Computed values

[DFT (PBE)] antifluorite sodium sulfide (remark: without LO-TO splitting): highest phonon wavenumber at q = 0 (without LO–TO splitting) = 197 cm⁻¹
[PET-OMat-S (machine-learned potential)] molybdenum phosphide (P-6m2, no. 187), +4.5% biaxial strain in the (10-10) plane: lowest optical phonon frequency at Γ (imaginary shown as negative) = 296.7 cm⁻¹
[AM05] purple plague (AuAl2): average DOS within approximately ±0.2 eV of the Fermi level = 0.298 states/eV per atom, average electron speed at the Fermi level = 11.08 10⁵ m/s
[DFT (PBEsol)] Ti2RuMo (P4/mmm): bulk modulus B0 = 210 GPa
[DFT (PBEsol)] AlBP2 (P-4m2, no. 115): bulk modulus B0 = 116 GPa
[DFT (PBEsol)] MoCu (P4/mmm): heat of formation = 0.22 eV per atom
[PET-OMAD-S (machine-learned potential)] Al3P2As (P3m1, no. 156): GH = 40.36 GPa, E_VRH = 103.2 GPa, elastic modulus C11 = 140.0 GPa, elastic modulus C12 = 51.82 GPa, elastic modulus C13 = 42.08 GPa, elastic modulus C33 = 148.3 GPa
[DFT (r2SCAN)] AlNaSi (P4/nmm, no. 129), +2% biaxial strain in the (001) plane: average DOS within approximately ±0.2 eV of the Fermi level = 0.119 states/eV per atom, E_strain = 5.800 meV atom⁻¹, mean in-plane normal stress in the tension-positive convention = 2.116 GPa
[DFT (r2SCAN)] SnPd2Au (P-6m2, no. 187): volume = 18.1 Å3/atom
[MS2] niobium monoselenide (Pm-3m, no. 221): volume = 21.2 Å3/atom
[DFT (r2SCAN)] α-titanium, -2.4% biaxial strain in the (0001) plane, other dimensions held (remark: doubtful): average electron speed at the Fermi level = 3.033 10⁵ m/s
[DFT (PBEsol)] Al4AsP3 (P-4m2, no. 115): average electron effective mass = 0.30 m₀
[DFT (PBEsol)] HAlO2 (Pmn2_1, no. 31), +3% biaxial strain in the (001) plane: average electron effective mass = 0.38 m₀
[rev-vdW-DF2] alpha-molybdenum diboride: average DOS within approximately ±0.2 eV of the Fermi level = 0.502 states/eV per atom, average electron speed at the Fermi level = 6.435 10⁵ m/s
[PET-MAD-S 1.6 (machine-learned potential)] cubic zinc telluride: volume = 28.5 Å3/atom; vs experimental value: volume 28.22 Å³/atom (diffraction)
[GFN1-xTB (tight binding)] germanium carbide (R-3m, no. 166), -1.2% uniaxial strain along [0001]: reciprocal of the direction-averaged inverse hole effective mass = 0.249 m₀, E_strain = 1.989 meV atom⁻¹, uniaxial normal stress (compression negative) = -4.178 GPa
[DFT (PBEsol)] AlBAs2 (R3m, no. 160), -2.25% biaxial strain in the (0001) plane: Debye temperature from elastic constants = 454.8 K
[DFT (PBE)] NbHfN2 (P-6m2, no. 187) (remark: doubtful: it includes the strain energy of another functional's geometry): heat of formation = -1.37 eV per atom
[DFT (PBEsol)] GaAlAs2 (P3m1), +2.4% uniaxial strain along [0001]: volume = 23.3 Å3/atom
[DFT (PBEsol)] InAlN2 (Cm, no. 8): GH = 78.58 GPa, E_VRH = 203.4 GPa, maximum zone-centre vibrational frequency of the computational cell = 698.5 cm⁻¹, energy relative to the composition-weighted average of InN and AlN in their P63mc forms = 74.91 meV atom⁻¹, Poisson's ratio from the Hill-averaged bulk and shear moduli = 0.294, Vickers hardness (empirical model) = 11.87 GPa
[LAK] Al3IrCo2 (P-3m1, no. 164): computed VBM–CBM gap = 0.00 eV
[DFT (r2SCAN)] Li8I7Cl (Fm-3m): reciprocal of the direction-averaged inverse hole effective mass = 0.707 m₀
[PET-OMAD-S (machine-learned potential)] hcp Ru (P63/mmc): bulk modulus B0 = 326 GPa; vs experimental value: bulk modulus 320.8 GPa (298 K, isothermal)
[DFT (PBEsol)] A15 SnV3: heat of formation = -0.11 eV per atom; vs experimental value: formation enthalpy -66.9 kJ/mol (cubic, 298 K)
[LAK] cubic potassium tantalate, +1% biaxial strain in the (001) plane: computed direct gap Eg,dir = 3.408 eV; vs experimental value: unstrained KTaO3 (Pm-3m): smallest direct gap 4.35 eV (single crystal, spectroscopic ellipsometry)
[DFT (r2SCAN)] elpasolite cesium silver bismuth bromide: volume = 36.5 Å3/atom
[DFT (r2SCAN)] gallium-I, +1% uniaxial strain along [100], other dimensions held: computed VBM–CBM gap = 0.00 eV; vs experimental value: unstrained Ga (Cmce): band gap 0 eV (a metal, no gap)
[DFT (r2SCAN)] rock-salt ScP (Fm-3m): electrical resistivity at 300 K = 15.3 micro-ohm cm
[PET-OMAD-S (machine-learned potential)] Hf4CN3 (Pm-3m, no. 221) (remark: without LO-TO splitting): highest phonon wavenumber at q = 0 (without LO–TO splitting) = 587 cm⁻¹
[hybrid DFT (HSE06)] SnSi3 (P3m1, no. 156), -1% biaxial strain in the (0001) plane: computed direct gap Eg,dir = 0.873 eV
[DFT (PBE)] δ′-niobium nitride (P6_3/mmc, no. 194): volume = 10.7 Å3/atom; vs experimental value: volume 10.55 Å³/atom (diffraction)
[DFT (PBEsol)] ZnMgO2 (P4/mmm, no. 123): volume = 9.5 Å3/atom